Computed values

crystal  space group  system  functional  theoretical lowest direct bandgap [eV]  experimental value
demicheleite-(Br) (BiSBr)  -  biaxially strained by +3.6% in the (010) plane, cell otherwise fixed  DFT (LDA)  1.861  BiSBr (Pnma): smallest direct gap 2.03 eV (film, photothermal deflection spectroscopy)
Nb<sub>2</sub>O<sub>5</sub>  Pmma, #51  -  hybrid DFT (HSE06)  3.387  Nb2O5 (orthorhombic, Pbam): band gap 3.5 eV
In<sub>5</sub>AlP<sub>6</sub>  Pm, #6  +0.75% isotropic strain within the (010) plane  TASK  2.035  -
CaSeO<sub>3</sub>  P2<sub>1</sub>/c, #14  +0.75% isotropic strain within the (010) plane  r2SCANh  5.796  -
C<sub>4</sub>Br<sub>2</sub>F<sub>6</sub>Te  C2/c, #15  6 GPa  r2SCAN+rVV10  2.302  -
SrPbSCl<sub>2</sub>  P2/m, #10  -  DFT (PBEsol)  2.228  -
In<sub>4</sub>B<sub>3</sub>P<sub>7</sub>  Imm2, #44  -  hybrid DFT (HSE06)  1.139  -
RhSnTe  P2<sub>1</sub>/c, #14  -1.5% isotropic strain within the (010) plane  DFT (r2SCAN)  0.455  -